crystal	symmetry	case	functional	remark	result	measured
cubic lanthanum aluminum oxide (La3AlO)	#221	same cell size and shape as La3SnO	r2SCAN meta-GGA	-	ρ(300 K) 23.7 μΩ cm	-
monoclinic ZnGePAs	#9	-	DFT (PBEsol)	doubtful	average ε_∞ 14.18; n_∞ (orientational average) 3.766	-
trigonal calcium strontium arsenide (CaSr2As2)	#164	-	GLLB-SC	-	calculated E_gap 1.70 eV	-
PtZn2Ga	P4/mmm	-	PET-MAD-S 1.6 (machine-learned potential)	-	wavenumber of the lowest-lying optical phonon at the Brillouin zone centre (negative if imaginary) 81.11 cm⁻¹	-
triclinic Ba4BiP3O10	#1	-	SevenNet-0+D3(BJ) (machine-learned potential)	-	wavenumber of the lowest-lying optical phonon at the Brillouin zone centre (negative if imaginary) 42.39 cm⁻¹	-
InGa2Al	P4/mmm	-	DFT (PBEsol)	-	density of states N(E) averaged over approximately E_F ± 0.2 eV 0.430 states/eV per atom	-
cubic hafnium platinum silicide (HfPtSi)	#216	external pressure of 10 GPa	GLLB-SC	-	calculated smallest direct gap 2.677 eV	-
NbRuCo2	P4/mmm	-	LDA (VWN)	-	density of states N(E) averaged over approximately E_F ± 0.2 eV 1.042 states/eV per atom; ⟨v_F⟩ 3.316 10⁵ m/s	-
trigonal ZnS (zinc(II) sulfide)	#156	-	AK13	-	calculated E_gap 3.76 eV	ZnS (sphalerite, F-43m): band gap 3.8 eV (p-type)
triclinic Ag2ZnSnS3Se	#1	-	DFT (PBEsol)	-	formation enthalpy -0.38 eV per atom	-
triclinic Sb2S3 (antimony(III) sulfide)	#2	-	rVV10	-	calculated E_gap 1.51 eV	Sb2S3 (orthorhombic): band gap 1.7 eV (0 K, approximate)
tetragonal intermetallic RhPd2Sn	#123	-	r2SCAN meta-GGA	-	density of states N(E) averaged over approximately E_F ± 0.2 eV 0.942 states/eV per atom; ⟨v_F⟩ 3.072 10⁵ m/s	-
rhombohedral ordered Zn0.6Hg0.4Te	#160	-	HSE06 hybrid DFT	-	formation enthalpy -0.47 eV per atom	-
cubic intermetallic LiTiRhPb	#216	-	DFT (PBEsol)	-	average electron effective mass 1.00 mₑ	-
tetragonal niobium cobalt iridium silicide (NbCoIrSi2)	#119	-	PET-OMat-S (machine-learned potential)	-	mean atomic volume 14.1 Å³/atom	-
rhombohedral Sb4SSe3Te2	#160	-	MACE-MPA-0+D3(BJ) (machine-learned potential)	-	wavenumber of the lowest-lying optical phonon at the Brillouin zone centre (negative if imaginary) 24.98 cm⁻¹	-
rhombohedral In3Al2AsSb4	#160	-	PET-MAD-S 1.6+D3(BJ) (machine-learned potential)	-	mean atomic volume 30.8 Å³/atom	-
orthorhombic intermetallic TaNi2	#65	-	HSEsol	-	mean atomic volume 12.5 Å³/atom	TaNi2 (I4/mmm): volume 13.11 Å³/atom (diffraction)
cubic titanium ruthenium iron germanide (TiRuFeGe)	#216	-	DFT (PBEsol)	-	formation enthalpy -0.61 eV per atom	-
Sr2Lu2Cu2Se3S3	Cm	+3% uniaxial strain along [010]	r2SCAN meta-GGA	-	first-shell Lu bond distance (max.) 3.368 Å; average transverse strain -0.708 %	-
orthorhombic ZrTi2SiO8	#65	-	revTPSS	-	calculated smallest direct gap 2.036 eV	-
orthorhombic magnesium yttrium oxide (MgY3O)	#47	-	DFT (PBEsol)	-	v_L (polycrystal) 4.963 km/s; polycrystalline transverse sound velocity 2.862 km/s; elastic-constant Debye temperature T_D 335.5 K	-
CaMg2P2	P-3m1	-	MN15-L	-	m_h* (harmonic average over directions) 0.427 mₑ	-
YScPt4Al2	P-6m2	-	PET-OMat-S (machine-learned potential)	-	mean atomic volume 18.1 Å³/atom	-
BeHg3S4	I-42m	-	HSE06 hybrid DFT	without LO-TO splitting	highest Γ-point phonon frequency 494 cm⁻¹	-
trigonal barium strontium tantalum sulfide (Ba3SrTa2S9)	#164	-	MACE-MPA-0 (machine-learned potential)	-	arithmetic mean of the Voigt and Reuss shear moduli 17.22 GPa; modulus of elasticity (Hill average) 45.95 GPa; C11 71.24 GPa; C12 35.60 GPa; C13 33.12 GPa; C33 70.07 GPa	-
rhombohedral Sc2PC	#166	same cell size and shape as Sc2PO	optB88-vdW	-	density of states N(E) averaged over approximately E_F ± 0.2 eV 0.550 states/eV per atom; ⟨v_F⟩ 4.857 10⁵ m/s	-
tetragonal HfSi3C4	#115	-	DFT (PBEsol)	-	calculated smallest direct gap 0.843 eV	-
tetragonal strontium iridium aluminum silicide (Sr2Ir2AlSi)	#99	-	MACE-MPA-0 (machine-learned potential)	-	C44 30.26 GPa; Poisson's ratio (Voigt–Reuss–Hill average) 0.204; v_L (polycrystal) 3.538 km/s; polycrystalline transverse sound velocity 2.158 km/s; elastic-constant Debye temperature T_D 245.2 K	-
trigonal Li6NBr3	#164	-	MACE-MPA-0 (machine-learned potential)	-	formation enthalpy -1.15 eV per atom	-
monoclinic CsRbThGeS4	#10	-	DFT (PBEsol)	-	m_h* (harmonic average over directions) 0.605 mₑ; arithmetic mean of the Voigt and Reuss shear moduli 23.25 GPa; modulus of elasticity (Hill average) 59.15 GPa; Poisson's ratio (Voigt–Reuss–Hill average) 0.272; v_L (polycrystal) 3.941 km/s	-
monoclinic Li2CdSiSe3Te	#8	-	r2SCAN+D3(BJ)	-	calculated E_gap 1.84 eV	-